In the lab, ScF3 (Pm-3m) shows a volume of 16.15 Å³/atom (300 K, diffraction). ReO3-type scandium trifluoride was studied in B3LYP, where its average volume per atom equals 16.7 Å3/atom.
Within optB88-vdW, MAX-phase Ti2GaN is found to have an average volume per atom of 13.0 Å3/atom.
Within HSEsol, Gd4GaSbS9 [No. 41] is found to have a spin moment per Gd atom of 6.98 μ_B.
In experiments on RuO2 (P42/mnm), the volume is 10.46 Å³/atom (diffraction). rutile ruthenium oxide was studied in r²SCAN0, where its average volume per atom equals 10.4 Å3/atom.
As measured, NiTiO3 (R-3) has a = 5.037, c = 13.803 Å (diffraction). Within rVV10, ilmenite-type nickel titanium oxide is found to have a lattice constant a of 5.084 angstrom and a unit-cell edge length c of 13.871 angstrom.
In experiments on Ba4Ge3S9Cl2 (P63), the band gap is 2.91 eV (hexagonal). Ba4Ge3S9Cl2 [No. 173] (on the r2SCAN+rVV10 structure) was studied in B3LYP, where its calculated minimum direct band gap equals 4.09 eV.
Experimentally, CaTiSiO5 (C2/c) has a bulk modulus of 131.4 GPa (titanite structure, A2/a, isothermal, high-pressure phase, fit to data above 3.6 GPa, K' fixed at 4, high-pressure X-ray diffraction). titanite (calcium titanosilicate) [No. 15] was studied in revTPSS, where its K0 equals 126 GPa.
lacunar spinel GaMo4S8 [No. 216] was studied in revPBE+D3, where its spin moment per Mo atom equals 0.15 μ_B.